DFT results

## matlockite (PbFCl) in P4/nmm, +1.5% biaxial strain in the (001) plane
DFT (PBE) results
remark: without LO-TO splitting
top zone-centre optical mode: 272 cm⁻¹

## FeCo2NiSi8 in P4/mmm, at 4 GPa
PET-MAD-S 1.6 (machine-learned potential) results
cell volume per atom: 12.3 Å³/atom

## SnSiGe2 in P-4m2
r2SCAN+SOC results
theoretical Eg: 0.18 eV

## NbTa2Si3C6 in P3m1
DFT (PBE) results
volumetric mass density: 6.819 g/cc
mean nearest-neighbour (NN) spacing: 1.969 Å
a: 3.232 Å
lattice constant c: 16.45 Å
mean Nb-site bond distance (CN = 4): 2.074 Å

## ZrTiTe4 in P2/m
SCAN results
remark: doubtful: it includes the strain energy of another functional's geometry
formation enthalpy: -0.85 eV per atom

## HfTi in Pm-3m
PET-OMAD-S (machine-learned potential) results
relative energy vs. the C2 polymorph: 104.0 meV atom⁻¹

## Co3SeSn2Te in R3m, -4.5% biaxial strain in the (10-10) plane
PET-OMat-S (machine-learned potential) results
strain energy: 40.30 meV atom⁻¹
mean in-plane normal stress in the tension-positive convention: -8.758 GPa

## SrBiSbO6 in P312, at 20 GPa
DFT (PBE) results
wavenumber of the lowest-lying optical phonon at the Brillouin zone centre (negative if imaginary): 31.58 cm⁻¹
mean high-frequency relative permittivity: 4.151
long-wavelength index of refraction (isotropic average): 2.038
birefringence Δn (ne − no): -0.231

## ScMgS2I in I-4m2
DFT (r2SCAN) results
cell volume per atom: 26.9 Å³/atom

## CuGe2 in Fmmm
DFT (PBEsol) results
formation enthalpy: 0.09 eV per atom

## wurtzite GaSb in P63mc
DFT (PBEsol) results
formation enthalpy: -0.12 eV per atom
observed: GaSb (F-43m): formation enthalpy = -41.8 kJ/mol (298 K)

## Nb3NiSe6 in P6322
SCAN results
remark: not the ground state
N(E) within ~0.4 eV of EF: 0.374 states/eV per atom
spin polarization ratio near the Fermi energy: 13.73 %
largest atomic spin magnetic moment: 1.110 Bohr magnetons

## PdCoGe2 in P21
DFT (PBEsol) results
N(E) within ~0.2 eV of EF: 0.514 states/eV per atom

## PdS2 in Pa-3, on the lattice of PdSe2
hybrid DFT (HSE06) results
theoretical Eg: 0.00 eV
observed: unstrained PdS2 (Pbca): band gap = 0.7 eV

## AlNbHfC in P-3m1, -1.5% uniaxial strain along [0001]
DFT (r2SCAN) results
average Poisson strain: 0.365 %

## Ru2NiCu in Cm
DFT (PBEsol) results
formation enthalpy: 0.23 eV per atom

## Ga3P2As in P3m1, +2.25% uniaxial strain along [0001], other dimensions held
HSE06@PBE results
theoretical minimum direct energy gap: 2.054 eV

## MnSe in P4/nmm
rev-vdW-DF2 results
N(E) within ~0.2 eV of EF: 0.561 states/eV per atom
average Fermi velocity: 2.728 10⁵ m/s
spin polarization ratio near the Fermi energy: 33.59 %
largest atomic spin magnetic moment: 1.473 Bohr magnetons
polarization-averaged intraband plasma energy: 2.699 eV
ab-plane unscreened plasma frequency: 3.245 eV

## trigonal Mg3Sb2, -3% biaxial strain in the (10-10) plane
DFT (PBEsol) results
remark: without LO-TO splitting
top zone-centre optical mode: 252 cm⁻¹

## WAu2S4 in P-42m, +1.5% uniaxial strain along [110]
PBE+D3(BJ) results
cell volume per atom: 24.1 Å³/atom

## Nb5Sn3 in I4/mcm
DFT (PBE) results
N(E) within ~0.4 eV of EF: 0.562 states/eV per atom

## SiC in Pmm2, +2.4% biaxial strain in the (010) plane, other dimensions held
GFN1-xTB (tight binding) results
N(E) within ~0.2 eV of EF: 0.208 states/eV per atom
strain energy: 16.03 meV atom⁻¹
mean in-plane normal stress in the tension-positive convention: 8.879 GPa

## B1 FeO
DFT-LDA results
average Fermi velocity: 3.094 10⁵ m/s
largest atomic spin magnetic moment: 3.358 Bohr magnetons
observed: ordered moment = 4.03 μB (for Fe, for the composition Fe₀.₉₉O, at 8 K, by neutron diffraction, on a powder)

## P-WCu2S4
GW (G0W0 from PBEsol) results
theoretical Eg: 2.19 eV
observed: WCu2S4 (I-42m): band gap = 2.1 eV (powder, diffuse reflectance)